- Ga2HfTaN5 (gallium hafnium tantalum nitride) (P63mc): r²SCAN density 8.60 g cm⁻³, energy above the convex hull of competing phases 157 meV/atom, cohesive energy per atom 5.88 eV/atom, Fermi-level density of states 0.12 per eV per atom
- Co7B (cobalt boride) (Im-3m): r²SCAN shear modulus G 97 GPa, E 254 GPa
- Co6NiPt (P-6m2): r²SCAN shear modulus G 106 GPa, E 276 GPa
- TaWMn4AlSn (R3m): r²SCAN enthalpy of formation -0.04 eV/atom
- Zr3Pt4Sb4 (zirconium platinum antimonide) (Cm): HSE06 theoretical VBM–CBM gap 1.11 eV
- scandium monoboride (ScB) (Pnma): r²SCAN enthalpy of formation -0.57 eV/atom
- ZnPdScF7 (zinc palladium scandium fluoride) (P-1): r²SCAN theoretical minimum direct band gap 1.85 eV
- ZrW2O7 (zirconium tungsten oxide) (Cm): a learned potential, on a structure that the potential relaxed and DFT didn't MLIP-relaxed volume (no DFT relaxation) 13.53 A^3/atom, ΔE_f with both energy and relaxation from an ML potential instead of DFT -2.512 eV/atom, MLIP energy above competing phases (MLIP-relaxed structure, no DFT relaxation) 138 meV/atom
- Cr-Pd compound Cr4Pd (I4/m): r²SCAN+rVV10 shear modulus G 77 GPa, E 189 GPa
- SiP2N4S (P-3): r²SCAN+rVV10 net magnetization 0.00 μB/atom
- Ta3N2 (tantalum nitride) (P-31m): r²SCAN net magnetization 0.00 μB/atom
- In2AlO4 (indium aluminum oxide) (P-1): r²SCAN density 6.02 g cm⁻³, energy above the convex hull of competing phases 99 meV/atom, cohesive energy per atom 5.01 eV/atom
- Mn3MoN4 (manganese molybdenum nitride) (P4/mmm): r²SCAN average volume per atom 10.4 A^3/atom
- Ca2MnGeO6 (P21/c): HSE06 theoretical minimum direct band gap 2.74 eV
- Fe-Ni compound Fe8Ni (P63/mmc): r²SCAN net magnetization 2.48 μB/atom
- TaW2Ge (C2/m): r²SCAN net magnetization 0.00 μB/atom
- Cs2IF (P4/nmm), (001) surface: r²SCAN γ_surf 0.07 J/m²
- Fe-Pt-Al compound Fe2Pt5Al (Cmmm): r²SCAN average volume per atom 14.4 A^3/atom
- BiRuTaO7 (bismuth ruthenium tantalum oxide) (P1), spin-restricted: r²SCAN+rVV10 average volume per atom 12.4 A^3/atom
- PbTiO4 (Pbca): r²SCAN+rVV10 density 7.72 g cm⁻³, energy above the convex hull of competing phases 38 meV/atom, cohesive energy per atom 5.40 eV/atom
- Ge2WSe7 (I4/mcm): r²SCAN+rVV10 density 5.21 g cm⁻³, energy above the convex hull of competing phases 314 meV/atom, cohesive energy per atom 3.59 eV/atom, Fermi-level density of states 0.21 per eV per atom
- MnFeF6 (manganese iron fluoride) (P2/c): a test of r²SCAN+U's magnetic order (no splitting calculated) HSE06-calculated average altermagnetic (AM) splitting of opposite-spin bands 0.000 eV
- Be4SnS4 (R3m): r²SCAN+rVV10 average volume per atom 16.0 A^3/atom
- Nb3Mo (Fm-3m): r²SCAN enthalpy of formation -0.05 eV/atom
- TaVSbTe6 (C2/c): r²SCAN+rVV10 max. atomic moment 2.39 μB, magnetization 0.00 T, abs((N_↑ − N_↓)/(N_↑ + N_↓)) at E_F 0.00 %, energy of the lowest non-ferromagnetic order relative to the ferromagnetic state -8 meV per magnetic atom
- TiGe2N4 (Pnma): r²SCAN enthalpy of formation -0.63 eV/atom
- gallium selenide (GaSe) (P21/c): vdW-DF-cx density 5.50 g cm⁻³ [expt.: GaSe (hexagonal): density = 5.03 g/cm³ (300 K)]
- Cr-Fe-Co-Al compound CrFeCoAl (P4/nmm): r²SCAN net magnetization 0.27 μB/atom [expt.: CrFeCoAl (alloy, Pm-3m): saturation moment per atom = 0.5 μB (SQUID magnetometry at 8 K)]
- Be3SiB2 (P31): r²SCAN enthalpy of formation -0.04 eV/atom
- YBiO (yttrium bismuth oxide) (P4/nmm): PET-MAD, harmonic, on a structure that the potential relaxed and DFT didn't MLIP-predicted lowest ω_opt(Γ) (< 0 if imaginary) -14 cm^-1, maximum phonon frequency at Γ from a machine-learned interatomic potential (no NAC) 547 cm^-1, lowest cell-doubling zone-boundary phonon frequency (MLIP, imaginary modes shown as negative) -43 cm^-1, frequency of the most unstable phonon mode with a machine-learned interatomic potential (negative, or 0 if all modes are stable) -43 cm^-1, upper limit of the phonon spectrum predicted by an ML potential 628 cm^-1
- Y2BiO5 (P21/c): r²SCAN+rVV10 enthalpy of formation -2.90 eV/atom
- Cu3FeRh4O9 (copper iron rhodium oxide) (P-6m2): r²SCAN+U+rVV10 E(lowest collinear) − E(spin spiral) 17.6 meV per magnetic atom, spin-spiral rotation angle per unit length 770 ° per nm, spin-spiral wavelength λ 5 Å, deviation from collinearity of the nearest mutually rotated spins in the spin spiral 60 °